Cs<sub>5</sub>AuO<sub>2</sub>Se (space group P4/mmm) by HSE06 => calculated band-gap energy 2.29 eV
CdI2-type GeI<sub>2</sub>, (0001) biaxial strain, ε = +1.5% by LDA => calculated band-gap energy 1.70 eV [experimental value: unstrained GeI2 (P-3m1): band gap 2.59 eV (optical measurement)]
Ta<sub>3</sub>W<sub>5</sub> (space group Pmm2) by r²SCAN => bulk resistivity at room temperature 43.0 μΩ cm
wurtzite BP, -3.6% [0001] uniaxial strain, lateral dimensions fixed by LDA => calculated direct band gap 2.522 eV [experimental value: BP (F-43m): smallest direct gap 4.25 eV (film, photo- and electroreflectance)]